Calculated properties

Compound  Symmetry  System  observed  Theory  Remark  Result
SnInAg$_6$  P4/mmm  -  -  GGA-PBE  -  average DOS within approximately ±0.2 eV of the Fermi level 0.282 states/eV per atom
VNbTa$_2$O$_{10}$  Pm  -  -  GGA-PBE  doubtful  directionally averaged hole effective mass (harmonic mean) 2.672 m₀
InGaPAs  P-4m2  -  -  PET-MAD-S 1.6 (machine-learned potential)  -  mean atomic volume 24.2 Å3/atom
In$_8$Te$_3$Se$_3$S$_2$  P3m1  -1.2% strain applied along the [1$\bar{1}$00] axis  -  PBE+D3(BJ)  -  mean atomic volume 30.6 Å3/atom
half-Heusler NiScSb  F$\bar{4}$3m  -  -  r²SCAN  -  mean atomic volume 18.7 Å3/atom
Ti$_2$CS$_2$  I4/mmm  (001) plane strained biaxially by +1%, remaining dimensions unchanged  -  PBE+D3(BJ)  -  average nearest-neighbor distance ⟨d$_{NN}$⟩ 2.244 angstrom; shortest C–neighbor distance in the first coordination shell 2.044 angstrom; maximum first-shell C–neighbour separation r$_{max}$ 2.044 angstrom
PdAsSe  Immm  -  -  PBE+D3(BJ)  -  average DOS within approximately ±0.2 eV of the Fermi level 0.551 states/eV per atom
β-MgAgSb  -  -  MgAgSb (I-4c2): band gap 0.16 eV (estimate from experiment)  HSE  -  theoretical band-gap energy 0.00 eV
Fe3Au  Pm-3m  -  -  WC  -  net spin moment 1.96 Bohr magnetons per atom
GeSiO$_4$  Cmmm  +0.8% (001) biaxial strain  -  rigid-ion Morse (force field)  without LO-TO splitting  highest optical phonon frequency at Γ 990 cm-1
ZrSrO$_2$I$_2$  P4mm  -  -  PBE+D3(BJ)  -  E$_f$ -2.56 eV/atom
Na$_3$SI  R3  lattice fixed to that of Ag$_3$SI  -  GGA-PBE  -  m$_e$* 0.27 m₀
SrRuO3  Imma  -1.5% biaxial strain in the (001) plane  -  GGA-PBEsol  -  maximum first-shell Sr–neighbour separation r$_{max}$ 2.536 angstrom; out-of-plane strain normal to (001) 1.329 %
4H-ZnS  P63mc  started as P63mc  -  GGA-PBE  -  relative energy vs. the R3m polymorph 0.54 meV atom⁻¹
Ta3Nb3C4N2  Pm  +1.5% uniaxial strain along [001]  -  GGA-PBE  -  theoretical band-gap energy 0.00 eV
ferroelectric TaLiO$_3$  R3c  -  -  GGA-PBEsol  doubtful  m$_e$* 0.93 m₀